Simulation summary

We ran PBEsol+D3 on the (100) surface of Al2Cu in C2/m (20.1 Å film) and found that its N(E) within ~0.2 eV of EF is 0.336 states/eV per atom.
We ran PET-OMat-S (machine-learned potential) on Hf4CN3 in Pm-3m and found that its mixing energy relative to HfN and HfC in the Fm-3m structure is -38.56 meV per atom.
When the (100) face of MoTa in No. 65 (11.2 Å thick film) is calculated with PBEsol, the N(E) within ~0.2 eV of EF is 1.156 states/eV per atom.
We ran revTPSS on a neutral Pd-on-Ru antisite in Pd3Ru in P63/mmc (24-atom cell) and found that its N(E) within ~0.4 eV of EF is 1.385 states/eV per atom, its spin polarization near EF is 1.32 %, its total spin moment per cell is 9.904 Bohr magnetons and its largest on-site spin moment is 1.323 Bohr magnetons.
When neutral As(i) in AlGaPAs in No. 156 (36-atom cell, μi = μi(pure element)) is calculated with SevenNet-0 (machine-learned potential), the formation energy is 2.25 eV.
We ran PBE on Sn4GeSi4C3 in No. 8 and found that its density is 4.946 g/cm³, its mean distance to the closest neighbouring atom is 2.075 Å, its a-axis lattice constant is 14.24 Å, its cell parameter along the b axis is 3.734 Å, its c is 9.211 Å and its β (conventional cell) is 107.5 °.
When SnGeSeTe in Pm is calculated with r2SCAN+rVV10, the formation enthalpy is -0.22 eV atom⁻¹.
When Cu2HfSc in No. 123 is calculated with r2SCAN, the N(E) within ~0.2 eV of EF is 0.948 states/eV per atom.
We ran PBEsol on the (010) surface of Ta3CN2 in Cm (7.4 Å film) and found that its WF is 4.46 eV.
We ran PBEsol on MgCd3SnSiO8 in R3m and found that its formation enthalpy is -1.74 eV atom⁻¹.
When the (100) surface of Sc3In2N5 in C2/m (14.0 Å film) is calculated with PBEsol, the mean distance to the closest neighbouring atom is 2.136 Å, the extent of the slab's atomic coordinates along the surface normal is 12.82 Å and the minimum nearest-neighbour distance is 2.011 Å.
When neutral v(In) (next to 4 Sb) in AlInSbAs in No. 156 (36-site supercell) is calculated with PBE0 (remark: doubtful: the moment doesn't fit the electron count, so bands are partly filled on this k-mesh), the total spin moment per cell is 1.498 Bohr magnetons and the largest on-site spin moment is 0.088 Bohr magnetons.
When a 2D slab of antimony(III) selenide (Sb2Se3) in No. 62 (thickness of 2 layers) is calculated with r2SCAN+rVV10, the ionization energy is 5.15 eV. In experiments on Sb2Se3 (orthorhombic, Pbnm setting, Pnma), the ionisation energy is 5.13 eV ((100) face, XPS valence band edge and secondary electron cut-off).
We ran PBE+D3(BJ) on the (110) face of silicon dioxide (SiO2) in No. 82 (12.5 Å thick film) (remark: doubtful: it includes the strain energy of another functional's geometry) and found that its surface formation energy is 1.63 J m-2. As measured, SiO2 (amorphous) has a mean surface energy of 0.259 J/m² (296 K, surface in air, HF solution calorimetry).
We ran r2SCAN+D3(BJ) on neutral H(i) in zinc-blende gallium(III) arsenide in No. 216 (32-site supercell) and found that its total spin moment per cell is 0.926 Bohr magnetons and its largest on-site spin moment is 0.156 Bohr magnetons.
We ran PBE on neutral v(N) (site 3 of 4) in Sc3InN4 in No. 25 (32-site supercell) (remark: doubtful) and found that its total spin moment per cell is 0.333 Bohr magnetons and its largest on-site spin moment is 0.015 Bohr magnetons.
We ran WC on double perovskite MoZnBa2O6 (remark: doubtful: it includes the strain energy of another functional's geometry) and found that its formation enthalpy is -2.54 eV atom⁻¹.
When Cs2GeCl6 in Fm-3m is calculated with PET-OMat-S (machine-learned potential), the atomic volume is 33.0 Å3/atom. Experiment gives it a volume of 29.56 Å³/atom (diffraction).
When InY5N6 in No. 12 is calculated with PW91 (remark: doubtful: it includes the strain energy of another functional's geometry), the formation enthalpy is -1.43 eV atom⁻¹.
We ran optB88-vdW on neutral v(Si) (site 1 of 8) in Si4C in No. 8 (30-atom host supercell, Si-rich regime) (remark: doubtful: it includes the strain energy of another functional's geometry) and found that its formation energy is -0.41 eV.
We ran PBEsol on the (010) face of chromium diantimonide (CrSb2) in No. 58 (6.8 Å thick film) and found that its magnetic moment is 1.18 μ_B/atom.
We ran PBEsol on neutral Cu(i) in corundum-type indium sulphide (30-site supercell) and found that its largest displacement of a host atom is 0.292 Å.
We ran PBEsol on LiIr in P-6m2 and found that its formation enthalpy is -0.15 eV atom⁻¹.
We ran revTPSS on the (10-10) face of wurtzite aluminum nitride in No. 186 (10.8 Å thick film) and found that its ionization energy is 5.64 eV. Experimentally, AlN (P63mc) has an ionisation energy of 9.5 eV (air-exposed epitaxial film, unchanged after sputter and anneal, synchrotron ARUPS).
When the (110) face of CsCl-type rhodium aluminide (12.7 Å thick film) is calculated with PET-OMAD-S (machine-learned potential), the surface formation energy is 1.90 J m-2.
When HgCd4S5 in No. 160 is calculated with LDA (remark: doubtful: it includes the strain energy of another functional's geometry), the formation enthalpy is -0.57 eV atom⁻¹.
When a sheet of BiSb3Se2Te4 in Cm (2 layers) is calculated with PBEsol+D3(BJ), the electron affinity (EA) is 4.50 eV.
We ran PBE+D3(BJ) on a 2D slab of InSbSeTe2 in No. 160 (thickness of 3 layers) and found that its mean distance to the closest neighbouring atom is 2.924 Å, its separation of the outermost nuclei along the surface normal is 26.03 Å and its mean layer spacing is 9.623 Å.
We ran PBE+D3(BJ) on Mo2W2Te3SSe4 in No. 6 and found that its harmonic mean of the directional hole effective masses is 1.163 m_e and its mixing energy relative to WMoS2Se2 and WMoTe2Se2 in the Pm structure is 8.609 meV per atom.
When Zn(Si) (site 1 of 2) in TiPt6Si2 in No. 143 (1 out of 6) is calculated with PBEsol, the substitution energy E_sub is 0.41 eV.
We ran SevenNet-0 (machine-learned potential) on Ni2CoSi6 in No. 71 and found that its formation enthalpy is -0.42 eV atom⁻¹.
We ran LDA on a sheet of GaS in P-6m2 (1 layer) and found that its electron affinity (EA) is 3.81 eV.